First-principles data

formula & space group & case & method & remark & result & experimental value \\
\hline
BaRu2Sb2 & I4/mmm & - & HSE06 & - & mean atomic volume 23.9 Å³/atom & - \\
NiAs-type SnCu & P63/mmc & +2% biaxial strain in the (0001) plane & rev-vdW-DF2 & - & mean atomic volume 19.5 Å³/atom & unstrained SnCu (P63/mmc): volume = 19.33 Å³/atom (diffraction) \\
B1 TaC & - & +4.5% uniaxial strain parallel to [110] & PET-OMAD-S (machine-learned potential) & - & strain energy per atom 22.43 meV/atom; longitudinal stress in uniaxial tension (+) or compression (−) 15.29 GPa & - \\
tetragonal yttrium copper nickel phosphide (YCuNiP2) & I-4m2 & - & rSCAN & - & mean atomic volume 14.5 Å³/atom & - \\
GaAlB2As3P & Pm & - & r2SCAN & - & mh* (harmonic average over directions) 0.218 m₀; highest zone-center phonon frequency of the computed cell 677.5 cm-1; formation energy referenced to the Pm phases of GaAlB2P4 and GaAlB2As4 -29.25 meV/atom & - \\
RbSrH2F & P4/mmm & - & PBEsol & - & lowest ω_opt(Γ) (< 0 if imaginary) -42.69 cm-1; ⟨ε∞⟩ 2.794; directionally averaged long-wavelength refractive index 1.672; refractive index difference ne − no -0.044 & - \\
orthorhombic titanium cobalt nitride (Ti2CoN) & Cmcm & - & SevenNet-l3i5 (machine-learned potential) & - & mean atomic volume 11.3 Å³/atom & - \\
rhombohedral lead tin telluride (PbSnTe2) & R3m & uniaxially strained by +2.4% along [1-100], zero transverse strain & HSE06 & - & theoretical VBM–CBM gap 0.76 eV & - \\
tetragonal titanium silicide (Ti3Si2) & P4/mbm & - & HSE06 & - & electronic DOS in a window of about ±0.2 eV centered on the Fermi energy 0.541 states/eV per atom & - \\
tetragonal Ta-W-Mo compound Ta2WMo2 & I4mm & - & r2SCAN+SOC & - & electronic DOS in a window of about ±0.2 eV centered on the Fermi energy 0.500 states/eV per atom & - \\
monoclinic Ga4Ba2Te5Se3 & Pm & - & PET-OMat-S (machine-learned potential) & - & isotropic shear modulus μ (Hill approximation) 11.74 GPa; isotropic Young's modulus in the Voigt–Reuss–Hill (VRH) scheme 29.56 GPa; highest zone-center phonon frequency of the computed cell 247.7 cm-1; formation energy referenced to the Cccm phases of BaGa2Te4 and BaGa2Se4 9.288 meV/atom; Poisson's ratio (Voigt–Reuss–Hill average) 0.259; isotropic aggregate VP 2.709 km/s & - \\
orthorhombic Ta-Ni-Pt compound Ta6NiPt3 & Amm2 & biaxially strained by +1.5% in the (100) plane & optB88-vdW & - & mean atomic volume 17.0 Å³/atom & - \\
tetragonal lanthanum niobium vanadium oxide (La2NbVO8) & I-4m2 & - & PET-OMat-S (machine-learned potential) & - & mean atomic volume 16.3 Å³/atom & - \\
tetragonal Ba-Sr-Ga compound BaSrGa2 & P4/mmm & - & PBEsol & - & direction-averaged ρλ 16.57 10⁻¹⁶ Ω m²; basal-plane ρλ 13.44 10⁻¹⁶ Ω m²; ρ × λ parallel to the c axis 31.03 10⁻¹⁶ Ω m²; Poisson's ratio (Voigt–Reuss–Hill average) 0.235; isotropic aggregate VP 3.377 km/s; polycrystalline shear wave velocity 1.988 km/s & - \\
ZrTiAu2Al2 & C2/m & - & PET-OMat-S (machine-learned potential) & - & mean atomic volume 17.5 Å³/atom & - \\
Ba3In2As2P2 & C2 & - & r2SCAN & - & effective mass of electrons 0.26 m₀ & - \\
InAlPAs & P3m1 & +3% shear strain between [1-100] and [0001] & r2SCAN & without LO-TO splitting & highest Γ-point phonon frequency 431 cm-1 & - \\
Ni2B & I4/mcm & +2.4% uniaxial strain along [001], other dimensions held & PET-OMAD-S (machine-learned potential) & - & strain energy per atom 5.541 meV/atom; longitudinal stress in uniaxial tension (+) or compression (−) 8.441 GPa & - \\
orthorhombic Ba-Ga compound BaGa & Cmcm & - & PBEsol & - & electronic DOS in a window of about ±0.2 eV centered on the Fermi energy 1.083 states/eV per atom; average Fermi velocity 2.998 10⁵ m/s; orientationally averaged unscreened plasma frequency 3.140 eV; direction-averaged ρλ 17.39 10⁻¹⁶ Ω m² & - \\
trigonal gallium scandium indium nitride (GaSc2In3N6) & P3m1 & - & TASK & - & theoretical VBM–CBM gap 2.39 eV & - \\
ZnPtSn & F-43m & on the lattice of MgPtSn & r2SCAN & - & electronic DOS in a window of about ±0.2 eV centered on the Fermi energy 0.387 states/eV per atom; average Fermi velocity 10.83 10⁵ m/s; orientationally averaged unscreened plasma frequency 7.655 eV; direction-averaged ρλ 9.370 10⁻¹⁶ Ω m² & - \\
rhombohedral BaB2HfO6 & R-3 & -1% uniaxial strain parallel to [11-20] & PBEsol & - & mean atomic volume 12.9 Å³/atom & unstrained BaB2HfO6 (R3c): volume = 13.00 Å³/atom (295 K, diffraction) \\
tetragonal Au2Sc2Sr3O5Se2 & I4/mmm & - & LDA & doubtful: it includes the strain energy of another functional's geometry & formation energy from the elements -2.57 eV/atom & - \\
rhombohedral cadmium zinc sulfide (Cd3ZnS4) & R3m & - & PBEsol & - & mean atomic volume 23.3 Å³/atom & - \\